Simulation summary

Compound & Space group & Case & Method & Remark & Result & experimental value \\
\hline
Br$_{2}$HY & P6$_{3}$/mmc, #194 & - & rVV10 & without LO-TO splitting & highest-frequency Γ mode without LO–TO splitting 1090 cm-1 & - \\
PtZn3 & P-6m2 & - & optPBE-vdW & - & density of states within about 0.2 eV of the Fermi energy 0.379 states/eV per atom; mean Fermi speed 7.643 10⁵ m/s; isotropically averaged Drude plasma energy 6.881 eV; ab-plane unscreened plasma frequency 6.303 eV; intraband plasma frequency ω$_{p}$ (E ∥ c) 7.912 eV; orientationally averaged ρλ figure of merit 9.964 10⁻¹⁶ Ω m² & - \\
BiNbO4 & C2 & - & DD-r2SCANH & - & calculated E$_{g}$ 4.4 eV & BiNbO4 (phase not stated): band gap 3.5 eV \\
nickel metavanadate & C2/m, #12 & - & PET-OMat-S (machine-learned potential) & doubtful: it relaxed to a cell whose proportions differ from the given one's by over 8% & lowest zone-center optical phonon frequency (negative if imaginary) 86.41 cm-1 & - \\
Br$_{6}$PbSnTl$_{2}$ & R3, #146 & - & DFT-PBEsol & - & bulk modulus 21 GPa & - \\
CoGe$_{3}$Y$_{2}$ & Cm, #8 & - & PET-OMat-S (machine-learned potential) & - & polycrystalline shear modulus in the Voigt-Reuss-Hill approximation 41.60 GPa; Hill Young's modulus E$_{H}$ 107.3 GPa; Poisson's ratio from the Hill-averaged bulk and shear moduli 0.289; polycrystalline longitudinal sound velocity 4.642 km/s; transverse elastic wave velocity in the polycrystal 2.528 km/s; Debye temperature (elastic) 312.8 K & - \\
1T-TiS2 & P-3m1 & +2.25% shear strain between [11-20] and [1-100] & vdW-DF-cx & - & calculated E$_{g}$ 0.0 eV & unstrained TiS2 (CdI2 type, P-3m1): band gap 0.3 eV (single crystal) \\
BaGeIn & C2/m, #12 & - & mBEEF & doubtful: it includes the strain energy of another functional's geometry & ΔE$_{f}$ -0.6 eV atom⁻¹ & - \\
MoS$_{4}$Te & P2/m, #10 & +1% biaxial strain in the (100) plane & DFT-r2SCAN & - & density of states within about 0.2 eV of the Fermi energy 0.174 states/eV per atom; spin polarisation in the vicinity of the Fermi level 99.81 %; largest single-site spin moment (m$_{max}$) 1.762 μB & - \\
rock-salt HfN & Fm-3m & +0.8% uniaxial strain along [111] & DFT-r2SCAN & - & density of states within about 0.2 eV of the Fermi energy 0.297 states/eV per atom; mean Fermi speed 11.06 10⁵ m/s; isotropically averaged Drude plasma energy 9.281 eV; ab-plane unscreened plasma frequency 9.252 eV; intraband plasma frequency ω$_{p}$ (E ∥ c) 9.339 eV; orientationally averaged ρλ figure of merit 6.660 10⁻¹⁶ Ω m² & HfN (Fm-3m): plasma energy 8.09 eV (film, 295 K, Drude-Lorentz fit to published optical spectra), plasma energy 8.01 eV (film, 295 K, Drude-Lorentz fit to published optical spectra) \\
In$_{2}$MoTi$_{3}$ & P4/mmm, #123 & - & r2SCAN-L & - & mean atomic volume 18 Å³ per atom & - \\
HfGeO4 & I41/a & -1.2% biaxial strain in the (001) plane & DFT-r2SCAN & - & lattice parameter a 4.796 Å; unit cell dimension c 10.63 Å; ρ$_{calc}$ 8.559 g/cm3; mean nearest-neighbor separation 1.820 Å; shortest Hf nearest-neighbour distance 2.108 Å; distance from hafnium to the furthest atom in its first coordination sphere 2.265 Å & unstrained HfGeO4 (scheelite, I41/a): a = 4.85, c = 10.5 Å \\
BiOSe & I4/mmm, #139 & - & N12-SX & - & calculated E$_{g}$ 1.2 eV & - \\
Cd5HgS6 & P1 & - & r2SCAN+D3(BJ) & - & mean atomic volume 21 Å³ per atom & - \\
AgLa$_{3}$ & P4/mmm, #123 & - & DFT-PBEsol & - & mean atomic volume 30 Å³ per atom & - \\
BaMgSe$_{2}$ & P4/mmm, #123 & - & DFT-r2SCAN & doubtful: the cell and its end members may not have kept one structure & E$_{mix}$ (ref. MgSe and BaSe, both Fm-3m) 333.0 meV per atom & - \\
Al$_{3}$As$_{4}$B$_{2}$Sb & R3m, #160 & - & PBEsol+D3(BJ)-ATM & - & ΔE$_{f}$ 0.1 eV atom⁻¹ & - \\
Cl$_{2}$La$_{2}$SSe & Pmn2$_{1}$, #31 & - & DFT-PBEsol & - & polycrystalline longitudinal sound velocity 4.629 km/s; transverse elastic wave velocity in the polycrystal 2.466 km/s; Debye temperature (elastic) 286.1 K & - \\
AuCuY$_{10}$ & I4/mmm, #139 & on the lattice of La10CuAu & DFT-r2SCAN & - & lowest zone-center optical phonon frequency (negative if imaginary) 32.52 cm-1 & - \\
Y3Fe2Cd & P4/mmm & - & PET-OMat-S (machine-learned potential) & - & ΔE$_{f}$ 0.0 eV atom⁻¹ & - \\
Mg2Sc6C & Fm-3m & - & r2SCAN+rVV10 & - & ΔE$_{f}$ -0.3 eV atom⁻¹ & - \\
Br$_{2}$NbS$_{2}$ & P-1, #2 & - & HSE06+D3(BJ) & - & mean atomic volume 23 Å³ per atom & - \\
CoMo$_{2}$Pt$_{5}$ & Amm2, #38 & - & DFT-PBEsol & - & E$_{mix}$ (ref. MoCo$_{3}$ and MoPt$_{3}$, both P63/mmc) 22.10 meV per atom; Poisson's ratio from the Hill-averaged bulk and shear moduli 0.335; polycrystalline longitudinal sound velocity 4.943 km/s; transverse elastic wave velocity in the polycrystal 2.466 km/s; Debye temperature (elastic) 338.1 K & - \\
InN$_{2}$Sc & P3m1, #156 & -4.5% uniaxial strain along [1-100], other dimensions held & DFT-HSE06 & - & calculated minimum direct band gap 2.497 eV & - \\